Q: What does r²SCAN+D4 give for EuSe2 (I4/mcm)?
A: The volume per atom is 25.8 Å³ per atom.

Task: estimate the r²SCAN+D3 result for AlB2-type YB2.
Answer: volume per atom 12.0 Å³ per atom
Experiment gives it a volume of 11.98 Å³/atom (diffraction).

Task: estimate the revPBE result for α-Zn3P2 (P42/nmc).
Answer: speed of sound for longitudinal waves 4.83 km s⁻¹, S-wave velocity V_S 2.74 km s⁻¹ and Debye characteristic temperature 337 K
Measurements on Zn3P2 (P42/nmc) find a longitudinal speed of sound of 5181 m/s (polycrystal, ultrasonic), a transverse speed of sound of 2501 m/s (polycrystal, ultrasonic) and a Debye temperature of 320 K (tetragonal).

Task: estimate the rev-vdW-DF2 result for Re4Si7 (Cm).
Answer: unit-cell parameter a 23.237 Å, lattice parameter b 3.154 Å, lattice parameter c 8.324 Å and beta 92.85 degrees

Task: estimate the PBE+D3 result for YCl3 (#12).
Answer: calculated VBM–CBM gap 4.56 eV

Q: What does r2SCAN meta-GGA give for Fe2GeO4 (Fd-3m)?
A: The unit-cell parameter a is 8.393 Å.
In the lab, it shows a = 8.409 Å (brunogeierite).

Q: What does r²SCANh give for In (#139)?
A: The volume per atom is 26.1 Å³ per atom.
In experiments on it, the volume is 26.02 Å³/atom (diffraction).

Q: What does r²SCAN+rVV10 give for Pb2NbO2(SeO3)2Cl (#4)?
A: The unit-cell parameter a is 8.462 Å, the lattice parameter b is 5.401 Å, the lattice parameter c is 10.696 Å and the beta is 111.62 degrees.

Task: estimate the DFT-LDA result for 3C-SiC.
Answer: unit-cell parameter a 4.329 Å
Experimentally, it has a = 4.36 Å (β, cubic, 300 K).

Q: What does RPBE give for Ag7PbP3S12 (#14) (remark: it relaxed far from the starting structure)?
A: The heat of formation is -0.20 eV atom⁻¹.

Task: estimate the HSE06 hybrid DFT result for Ca3WO6 (#14).
Answer: volume per atom 12.8 Å³ per atom
Experimentally, it has a volume of 12.91 Å³/atom (diffraction).

Task: estimate the rev-vdW-DF2 result for hexagonal Laves phase TaFe2.
Answer: net magnetization 0.15 μB/atom

Task: estimate the r²SCANh result for cristobalite-type BPO4 (r2SCAN-optimized structure).
Answer: calculated direct gap E_g^dir 9.45 eV

Q: What does B3LYP give for Ag2MoO4 (#227)?
A: The calculated direct gap E_g^dir is 3.94 eV.
In experiments on Ag2MoO4 (Fd-3m), the optical gap is 3.38 eV (the highest of five samples, the lowest being 3.30 eV, at an unstated temperature, by diffuse reflectance, on a powder).

Task: estimate the revPBE+D3 result for BaMnO3 (#186) (remark: the highest of several in any direction).
Answer: ω_LO(q → 0) 658 cm-1

Q: What does HSE06+D3 give for Ba3NiTa2O9 (P-3m1)?
A: The volume per atom is 13.2 Å³ per atom.
When Ba3NiTa2O9 (P-3m1) is measured, the volume is 13.53 Å³/atom (diffraction).